SmFeCo (Imma) / DFT (r2SCAN) (remark: 4f moments left out) / magnetic moment per atom 1.03 Bohr magnetons per atom
BeAl2SiN4 (Pmn21) / DFT (r2SCAN) / magnetic moment per atom 0.00 Bohr magnetons per atom
double perovskite Sr2InNbO6 (P21/c) / DFT (r2SCAN) / magnetic moment per atom 0.00 Bohr magnetons per atom
Ca2Al2O5 (Ima2) / r2SCAN+rVV10 / magnetic moment per atom 0.00 Bohr magnetons per atom
L12 Fe3Pt (Pm-3m) / DFT (r2SCAN) / magnetic moment per atom 2.34 Bohr magnetons per atom; vs measured: saturation moment per atom = 2.15 μB
C40 VSi2 (P6422) / DFT (r2SCAN) (remark: the magnetic order is undecided) / magnetic moment per atom 0.06 Bohr magnetons per atom
Ga2Si2O7 (C2/m) / hybrid DFT (HSE06) / magnetic moment per atom 0.00 Bohr magnetons per atom
C4N6 (Cmce) / hybrid DFT (HSE06) / magnetic moment per atom 0.00 Bohr magnetons per atom
Ca2HgCdSe4 (I-42m) / DFT (r2SCAN) / magnetic moment per atom 0.00 Bohr magnetons per atom
NiMnSc2O6 (P21/c) / DFT (r2SCAN) (remark: the magnetic order is undecided) / magnetic moment per atom 0.10 Bohr magnetons per atom
Li2SrAg2 (I4/mmm) / DFT (r2SCAN) / magnetic moment per atom 0.00 Bohr magnetons per atom
Zn4Te3Se (P-43m) / hybrid DFT (HSE06) / magnetic moment per atom 0.00 Bohr magnetons per atom
Cs3Nd(PO4)2 (P21/m) / DFT (r2SCAN) (remark: 4f moments left out) / magnetic moment per atom 0.00 Bohr magnetons per atom
KLaTe2 (R-3m) / DFT (r2SCAN) / magnetic moment per atom 0.00 Bohr magnetons per atom
CdZn3Au2Ga2S8 (P1) / DFT (r2SCAN) / magnetic moment per atom 0.00 Bohr magnetons per atom
Ni2MnGa (I4/mmm) / DFT (r2SCAN) / magnetic moment per atom 1.18 Bohr magnetons per atom; vs measured: Ni2MnGa (L21, Fm-3m): saturation moment per atom = 1.04 μB (spontaneous magnetisation at 4.2 or 5 K)
CuSbS3 (R-3) / r2SCAN+D4 / magnetic moment per atom 0.00 Bohr magnetons per atom
YTaCo4B4 (P4/mmm) / DFT (r2SCAN) / magnetic moment per atom 0.00 Bohr magnetons per atom
Pt2Mo-type MoNi2 (Immm) / DFT (r2SCAN) / magnetic moment per atom 0.00 Bohr magnetons per atom
CaAl4O7 (Pnma) / DFT (r2SCAN) / magnetic moment per atom 0.00 Bohr magnetons per atom
Y3Ni2Ge3 (Cmcm) / DFT (r2SCAN) / magnetic moment per atom 0.00 Bohr magnetons per atom
Ba2SrWO6 (C2/m) / DFT (r2SCAN) / magnetic moment per atom 0.00 Bohr magnetons per atom
Na2CuIn3 (Cm) / DFT (r2SCAN) / magnetic moment per atom 0.00 Bohr magnetons per atom
YBCO (Ba2YCu3O7) / r2SCAN+rVV10 / magnetic moment per atom 0.00 Bohr magnetons per atom
Zn3BeS4 (I-42m) / HSE06+D3 / magnetic moment per atom 0.00 Bohr magnetons per atom
CdSb2O6 (P-31m) / hybrid DFT (HSE06) / magnetic moment per atom 0.00 Bohr magnetons per atom
Sr2Ag5Cd5 (Cmmm) / DFT (r2SCAN) / magnetic moment per atom 0.00 Bohr magnetons per atom
Zn2SnGeSb4 (I-4) / DFT (r2SCAN) / magnetic moment per atom 0.00 Bohr magnetons per atom
Sr5Rh14B10 (Fmmm) / DFT (r2SCAN) / magnetic moment per atom 0.00 Bohr magnetons per atom
Ag2ZnSiTe4 (I-4) / r2SCAN+rVV10 / magnetic moment per atom 0.00 Bohr magnetons per atom
Li4Ni3Ti5O16 (Cm) / r2SCAN+U (remark: the magnetic order is undecided) / magnetic moment per atom 0.14 Bohr magnetons per atom
MgCdSi2As4 (I-4) / hybrid DFT (HSE06) / magnetic moment per atom 0.00 Bohr magnetons per atom